Simulation summary

With PBE, we obtain for C54-TiSi2 a lattice constant a of 4.803 Å, a lattice constant b of 8.255 Å, a lattice constant c of 8.573 Å, a density of 4.066 g/cm³, a mean distance to the nearest neighbour of 2.543 Å and a shortest distance between two atoms of 2.535 Å. When it is measured, a = 4.8, b = 8.268, c = 8.552 Å (diffraction, on the paper's own axes) and the density is 4.043 g/cm³.

Calculations on TlTiAsSe5 [P-1] with AM05 yield a volume of 29 Å³ per atom.

With LDA, we obtain for Pd2As3P [#1] a volume of 18 Å³ per atom.

With r²SCAN, we obtain for In4Ga3P6As [#8] a lattice constant a of 17.73 Å, a lattice constant b of 4.052 Å and a lattice constant c of 9.945 Å.

Calculations on a (110) film of GaSb (about 11 Å thick, with As for the outermost Sb) with PBEsol yield a computed smallest direct gap of 0.440 eV.

With PBEsol, we obtain for the magnesium zinc oxide MgZn3O4 [#6] a volume of 12 Å³ per atom.

Calculations on a nanosheet of MoSeTe [#164] (2 layers thick) with HSE06@PBE yield a computed band gap of 1.5 eV.

With PBEsol, we obtain for a (001)-oriented surface of lithium bismuth antimonide Li9Bi2Sb [#71] (thickness t = 7.0 Å) a surface energy of 0.6 J/m².

With PBEsol, we obtain for a (100)-oriented surface of strontium platinum germanide SrPtGe3 [#107] (thickness t = 6.7 Å) a work function of 4.0 eV.

Calculations on cubic CdS [#216] with PET-OMat-S (machine-learned potential) yield a longitudinal speed of sound in a polycrystal of 4.129 km/s, a transverse speed of sound in a polycrystal of 2.009 km/s and an elastic Debye temperature of 226.4 K. When CdS (P63mc) is measured, the longitudinal speed of sound is 4.5 km/s (300 K), the transverse speed of sound is 1.8 km/s (300 K) and the Debye temperature is 216 K (calorimetric, low-temperature limit, T = 0; Mn impurity present).

With r2SCAN+rVV10, we obtain for Ga3AsP2 [#9] an energy of formation of -0.5 eV per atom.

With MACE-MPA-0 (machine-learned potential), we obtain for intermetallic Ti4NbRu5 [#83] (remark: without LO-TO splitting) a top optical phonon of 300 cm⁻¹.

Calculations on the (110) surface of RuNiAl2 [P4/mmm] (12.6 Å film) with PBE yield a work function of 4.8 eV.

With PBE, we obtain for the rubidium palladium carbide Rb2PdC2 [#164] an energy of formation of 0.0 eV per atom.

Calculations on a neutral interstitial fluorine atom (F_i) in Mg4PbP2As2 [#123] (supercell size: 36 atoms, reference: pure elements) with SevenNet-l3i5 (machine-learned potential) yield a defect formation energy of -2.3 eV.

With PBE, we obtain for tellurium at the carbon position (Te_C) in Mo3C2P [#155] (1 of 8 replaced) a lattice constant a of 5.374 Å, a lattice constant c of 9.096 Å, a mean distance from the doped site to its 6 nearest neighbours of 2.560 Å and a change in volume per atom of 6.612 %.